Computed values

Calculations on ordered In0.5Ga0.5N (P3m1, trigonal) (+1.2% biaxial strain in the (0001) plane) with HSE06@PBE yield a computed lowest direct bandgap of 1.252 eV. When In0.5Ga0.5N (alloy, wurtzite, P63mc) is measured, the band gap is 1.75 eV (film, 295 K, optical absorption).
With DFT-LDA, we obtain for a 2D sheet of PtZrSe3Te (+2% biaxial strain in its plane) a strain energy Es of 6.589 meV per atom and a mean in-plane 2D stress (positive = tensile) of 1.412 N/m.
With HSE06 hybrid DFT, we obtain for a 2D sheet of TiCdCl6 (+0.8% biaxial strain in its plane) a computed band gap of 3.4 eV.
Calculations on Ti4Mo3N7 (C2/m, monoclinic) (on the lattice of Zr3Ti4N7) with optB86b-vdW yield a mean density of states in a window of roughly ±0.4 eV centred on EF of 0.446 states/eV per atom.
Calculations on NaSb (P4/mmm, tetragonal) (+2% biaxial strain in the (001) plane) with DFT (PBEsol) yield a volume of 26 A^3/atom. Experimentally, unstrained NaSb (P21/c) has a volume of 29.80 Å³/atom (diffraction).
Calculations on GeBiSb3Te7 (P3m1, trigonal) with r2SCAN meta-GGA (remark: doubtful: the gap is so narrow that the bands may be inverted) yield a CBM effective mass of 0.07 m_0.
With PBE+D3(BJ), we obtain for InGaSe2 (R3m) (-2.4% biaxial strain in the (0001) plane) (remark: without LO-TO splitting) a highest-frequency Γ mode without LO–TO splitting of 273 cm-1.
Calculations on Ni2EuAs2 (I4/mmm, tetragonal) with MACE-MPA-0 (machine-learned potential) yield an E_form of -0.7 eV per atom.
Calculations on palladium silicide (Pd2Si) (Fm-3m, cubic) (+1.5% biaxial strain in the (001) plane, other dimensions held) with DFT (PBEsol) yield a mean density of states in a window of roughly ±0.2 eV centred on EF of 0.563 states/eV per atom, a ⟨vF⟩ of 5.727 10⁵ m/s, a strain energy Es of 6.535 meV per atom and a half-trace of the in-plane stress tensor (compression negative) of 4.627 GPa.
With SevenNet-l3i5 (machine-learned potential), we obtain for Ni7AuIn4 (P2/m) an E_form of -0.1 eV per atom.
With PBE+D3(BJ), we obtain for Zn3S2Se (C222) a θD from elastic constants of 346.2 K.
Calculations on Nb2Ta2CN3 (P4/mmm, tetragonal) with DFT (PBE) yield a volume of 11 A^3/atom.
Calculations on Al2Ga3InP6 (R3, rhombohedral) with DFT (PBEsol) yield a unit-cell edge length a of 6.738 Å, a c of 19.25 Å, a D_calc of 3.712 g/cm3, an average distance from each atom to its closest neighbor of 2.372 Å, a distance from gallium to the closest atom in its first coordination shell of 2.364 Å and a d_max from Ga to its first coordination shell of 2.389 Å.
Calculations on Ru2CoNi2Si10 (R3m) with PET-OMat-S (machine-learned potential) yield an E_form of -0.4 eV per atom.
With PET-OMat-S (machine-learned potential), we obtain for Co2PtPdO4 (C2/m, monoclinic) (+1% uniaxial strain along [001]) a strain energy Es of 0.781 meV per atom and a uniaxial stress (+ tensile, − compressive) of 2.342 GPa.
Calculations on Co3Ir (P-6m2, hexagonal) with revTPSS yield a net magnetization of 1.3 μ_B/atom.
With DFT (PBE), we obtain for CaCd (Pm-3m) (on the lattice of SrCd) a mean density of states in a window of roughly ±0.2 eV centred on EF of 0.793 states/eV per atom and a ⟨vF⟩ of 6.406 10⁵ m/s.
Calculations on InScYN3 (C2/m, monoclinic) (C2/m order with 57% unlike pairs) with PET-OMAD-S (machine-learned potential) yield a volume of 13 A^3/atom.
With SCAN, we obtain for CdSnO2 (P4/nmm, tetragonal) (on the lattice of SnGeO2) (remark: doubtful) a mean density of states in a window of roughly ±0.2 eV centred on EF of 0.120 states/eV per atom.
Calculations on B33 HfPt (Cmcm) with DFT (PBEsol) yield a mean density of states in a window of roughly ±0.2 eV centred on EF of 0.453 states/eV per atom, a ⟨vF⟩ of 4.298 10⁵ m/s, an unscreened plasma energy averaged over polarisation directions of 4.002 eV and a ⟨ρλ⟩ (orientational average) of 17.01 10⁻¹⁶ Ω m².
With r2SCAN meta-GGA, we obtain for Al7P3As2Sb2 (R3m, rhombohedral) an orientationally averaged effective hole mass (harmonic average) of 0.283 m_0.
With HSE06@PBE, we obtain for In2GeSiO7 (Cm, monoclinic) (+1% biaxial strain in the (001) plane) a computed lowest direct bandgap of 4.235 eV.
Calculations on bismuth antimonide (BiSb) (R3m, rhombohedral) (+3% biaxial strain in the (11-20) plane) with DFT (PBEsol) (remark: doubtful) yield a strain energy Es of 12.74 meV per atom.
Calculations on lanthanum aluminate (LaAlO3) (Imma, orthorhombic) (at 4 GPa) with DFT (PBEsol) yield a d_max from Al to its first coordination shell of 1.886 Å and a volumetric strain of -1.933 %.